Calculated properties

rhombohedral GeSb2S4 [R-3m] / DFT-r2SCAN / DOS within ~0.2 eV of EF: 0.394 states/eV per atom
Bh CoPt [P-6m2], at 2 GPa / DFT-PBEsol / DOS within ~0.2 eV of EF: 0.983 states/eV per atom / average vF: 3.691 10⁵ m/s / spin polarization ratio near the Fermi energy: -63.84 % / maximum site-projected spin moment: 1.884 Bohr magnetons [experiment: CoPt (P4/mmm) at ambient pressure: ordered moment = 1.7 μB (powder, for Co, neutron diffraction)]
tetragonal BiO2 [P42/mnm] / LDA (VWN) / DOS within ~0.2 eV of EF: 0.384 states/eV per atom
trigonal WHfS2Se2 [P3m1], with the lattice vectors of WMoS2Se2 / SCAN / DOS within ~0.2 eV of EF: 0.197 states/eV per atom
purple gold (AuAl2) / LAK / DOS within ~0.2 eV of EF: 0.294 states/eV per atom / average vF: 11.31 10⁵ m/s
tetragonal Nb2Se5 [I4/mmm], 2 GPa / DFT-r2SCAN / DOS within ~0.2 eV of EF: 0.467 states/eV per atom
α-WP2, uniaxial strain ε = +0.8% along [010] / SCAN / DOS within ~0.2 eV of EF: 0.243 states/eV per atom
rhombohedral PtCrO2 [R-3m] / DFT-PBEsol (remark: not the ground state) / DOS within ~0.2 eV of EF: 0.173 states/eV per atom / spin polarization ratio near the Fermi energy: -0.57 % / maximum site-projected spin moment: 2.765 Bohr magnetons